LAK run on sphalerite (ZnS) finished: lattice constant a = 5.455 Å; vs measured: a = 5.409 Å (sphalerite (zinc blende))
SCAN run on antifluorite Be2B in Fm-3m finished: lattice constant a = 4.565 Å; vs measured: a = 4.661 Å (fluorite type)
PBE run on Magnéli phase V5O9 in P-1 finished: lattice constant a = 5.510 Å, lattice constant b = 7.055 Å, lattice constant c = 8.402 Å, cell angle β = 75.23 degrees; vs measured: a = 5.467, b = 7.007 Å (X-ray diffraction, on the paper's own axes)
LDA run on C15 ZrMo2 in Fd-3m finished: lattice constant a = 7.484 Å; vs measured: a = 7.548 Å (diffraction)
PBE0 run on spinel CoCr2O4 in Fd-3m finished: lattice constant a = 8.328 Å; vs measured: a = 8.328 Å (cubic spinel, ceramic, X-ray diffraction)
r2SCANh run on full-Heusler Ni2ZrSn finished: lattice constant a = 6.248 Å; vs measured: a = 6.27 Å (MnCu2Al type (Heusler), X-ray powder diffraction)
PBE+D3 run on tetragonal U3Si finished: lattice constant a = 5.914 Å, lattice constant c = 8.431 Å; vs measured: a = 6.029, c = 8.687 Å (D0c type)
r²SCAN run on AlTi4N3 MAX phase finished: lattice constant a = 2.978 Å, lattice constant c = 23.415 Å; vs measured: a = 2.991, c = 23.4 Å (hexagonal)
LAK run on orthorhombic SrPbO3 finished: lattice constant a = 6.092 Å, lattice constant b = 8.437 Å, lattice constant c = 5.935 Å; vs measured: a = 5.954 Å (powder, diffraction, on the paper's own axes)
vdW-DF-cx run on HfRh in Pm-3m finished: lattice constant a = 3.232 Å; vs measured: a = 3.227 Å (experimental value quoted from Pearson's Handbook)
SCAN run on C15 MgCu2 finished: lattice constant a = 6.912 Å; vs measured: a = 7.08 Å (C15)
RPBE run on K2CuIn3Se6 in C2/c (remark: it relaxed far from the starting structure) finished: lattice constant a = 11.887 Å, lattice constant b = 11.925 Å, lattice constant c = 22.272 Å, cell angle β = 97.81 degrees
optB88-vdW run on EuTiO3 in Pm-3m finished: lattice constant a = 3.913 Å; vs measured: a = 3.905 Å (cubic perovskite)
PBE+D3 run on NaInTe2 in I4/mcm finished: lattice constant a = 8.163 Å, lattice constant c = 7.144 Å; vs measured: a = 8.33, c = 7.27 Å
HSE06 run on UB2 in P6/mmm finished: lattice constant a = 3.100 Å, lattice constant c = 4.007 Å; vs measured: a = 3.136, c = 3.988 Å (AlB2 type)
SCAN run on HfAg in P4/nmm finished: lattice constant a = 3.396 Å, lattice constant c = 6.538 Å